We ran HISS on chalcopyrite CuBS₂ (-0.5% uniaxial strain along [110]) and found that its calculated direct gap Eg,dir is 3.256 eV. In the lab, CuBS2 (I-42d) shows an optical gap of 3.61 eV (at an unstated temperature, by diffuse reflectance, on a powder).